Calculated properties

Within HSE06+D3, calcium tetraborate in No. 14 is found to have a lattice constant a of 7.750 Å, a lattice constant b of 9.846 Å, a lattice constant c of 14.329 Å and a cell angle β of 121.51 degrees.

UAs2 in P4/nmm was studied in BEEF-vdW, where its spin moment of U equals 1.90 μB. As measured, it has an ordered moment of 1.6 μB (for U, 4.2 K).

Within DFT (PBE), D-type dierbium trisulfide is found to have a lattice constant a of 10.113 Å, a lattice constant b of 3.993 Å, a lattice constant c of 17.552 Å and a cell angle β of 98.61 degrees.

AuGa2 in Fm-3m was studied in revPBE, where its elastic constant C33 equals 76.5 GPa, its elastic constant C44 equals 22.5 GPa and its elastic constant C66 equals 22.5 GPa.

Within r2SCANh, OsTe2 in Pa-3 is found to have a lattice constant a of 6.418 Å. As measured, it has a = 6.38 Å (C2 (pyrite type), diffraction).

Within AM05, rock-salt palladium monohydride is found to have a bulk modulus of 204 GPa. In experiments on it, the bulk modulus is 187 GPa (polycrystal, X-ray diffraction in a diamond anvil cell).

Within HSEsol, Ti2Ga in P63/mmc is found to have a formation energy of -0.48 eV/atom. In experiments on it, the formation enthalpy is -117 kJ/mol (powder, 298 K, direct synthesis calorimetry).

Within BLYP, under hydrostatic pressure, ilmenite magnesium titanium trioxide is found to have a bulk modulus of 151 GPa. In the lab, it shows a bulk modulus of 161 GPa (single crystal, high-pressure single-crystal X-ray diffraction).

Within DFT (PBE), NaGe$_3$P$_3$ in No. 26 is found to have a volume of 23.4 Å³/atom. Experiment gives it a volume of 22.51 Å³/atom (93 K, diffraction).

rock-salt muriate of potash was studied in rVV10, where its volume equals 30.3 Å³/atom. In the lab, it shows a volume of 31.15 Å³/atom (diffraction).

Cu$_{12}$Sb$_4$S$_{13}$ tetrahedrite was studied in r2SCAN-L, where its volume equals 19.1 Å³/atom. When it is measured, the volume is 19.00 Å³/atom (295 K, diffraction).

Hf$_3$Ge$_2$ in No. 127 was studied in r2SCAN meta-GGA, where its volume equals 18.7 Å³/atom.

B2 rhodium aluminide was studied in HSE06 hybrid DFT, where its volume equals 13.1 Å³/atom.

GdIr2 in Fd-3m was studied in PET-OMATPES (a learned potential that was trained on r2SCAN), at its own relaxed structure and not DFT's, where its formation energy equals -0.83 eV/atom. Experimentally, it has a formation enthalpy of -210 kJ/mol (powder, direct synthesis calorimetry).

Within DFT (PBEsol), cubic calcium titanium trioxide is found to have a formation energy of -3.18 eV/atom. Experiment gives CaTiO3 (perovskite, Pnma) a formation enthalpy of -1658.5 kJ/mol (298 K).

Within PET-OMat (a learned potential that was trained on PBE), at its own relaxed structure and not DFT's, rock-salt TiN in Fm-3m is found to have a formation energy of -1.72 eV/atom. Measurements on it find a formation enthalpy of -336.2 kJ/mol (B1, 298 K).

InGdBa$_2$Se$_5$ in No. 36 was studied in optB88-vdW, where its computed band gap equals 0.98 eV. In experiments on it, the band gap is 2.24 eV (diffuse reflectance).

stannite CZGeSe was studied in r2SCAN meta-GGA, where its formation energy equals -0.43 eV/atom.

lithium metagermanate in No. 36 was studied in PBE0, where its isotropic shear modulus equals 45.6 GPa, its isotropic Young's modulus equals 113 GPa, its isotropic Poisson's ratio equals 0.242, its elastic constant C11 equals 135 GPa, its elastic constant C12 equals 43.3 GPa and its elastic constant C13 equals 45.3 GPa.

Within RPBE, Y-124 (Y124) is found to have a formation energy of -1.52 eV/atom.

CeTl$_2$P$_2$S$_7$ in No. 14 was studied in r2SCAN meta-GGA, where its lattice constant a equals 9.534 Å, its lattice constant b equals 6.766 Å, its lattice constant c equals 20.709 Å and its cell angle β equals 108.80 degrees.

RbScSe$_2$O$_6$ in No. 186 (geometry optimized with r2SCAN) was studied in G0W0 from HSE06, where its computed band gap equals 7.77 eV. As measured, RbScSe2O6 (P63mc) has an optical gap of 4.9 eV (298 K, UV-vis diffuse reflectance).

Within r2SCAN+rVV10, corrected for spin-orbit coupling, silver aluminum ditelluride in No. 122 is found to have a formation energy of -0.39 eV/atom.

Be2C in Fm-3m was studied in r2SCAN+rVV10, where its bulk modulus equals 208 GPa.

bismuth tellurium chloride in No. 186 (geometry: r2SCAN-rVV10) was studied in PBE0, where its computed least direct gap equals 2.45 eV. When it is measured, the band gap is 0.77 eV (an absorption edge that doping may raise slightly, at 5 K, by infrared transmission, on thin flakes).

AgCd2GaS4 in Pmn21 (on the r2SCAN structure) was studied in CAM-B3LYP, where its computed least direct gap equals 4.85 eV. Experiment gives AgCd2GaS4 (Pmn21) a band gap of 2.28 eV (single crystal, 297 K, optical absorption edge).

Ba3GeS5 in Pnma was studied in HSE06 hybrid DFT, where its computed least direct gap equals 3.35 eV. In experiments on it, the band gap is 3.0 eV (orthorhombic, single crystal).

Within optB86b-vdW, HgSb$_4$S$_8$ in No. 15 is found to have a formation energy of -0.28 eV/atom.

Within r2SCAN meta-GGA, NaCl-type rubidium iodide is found to have a volume of 50.7 Å³/atom. Measurements on it find a volume of 49.47 Å³/atom (diffraction).

Within B3LYP, DyCuGe in P63mc is found to have a lattice constant a of 4.278 Å and a lattice constant c of 7.453 Å. Measurements on it find a = 4.231, c = 7.179 Å (polycrystal, 300 K, powder XRD).

Within r2SCAN meta-GGA, perovskite rubidium cobalt trifluoride (remark: the highest of several; with PBEsol+U's ε∞) is found to have a LO phonon at Γ of 466 cm⁻¹.

NiO in Fm-3m was studied in revPBE, where its TO phonon at Γ equals 314 cm⁻¹. When it is measured, the zone-centre TO phonon is 401 cm⁻¹ (298 K, infrared absorption).